Computed values

Sr4CoO5 [R-3m]
functional: r2SCAN+U
volume per atom: 18 Å3/atom

Zr3Ag [Pm-3n]
functional: r²SCAN
volume per atom: 21 Å3/atom
observed: Zr3Ag (P4/mmm): volume 20.78 Å³/atom (diffraction)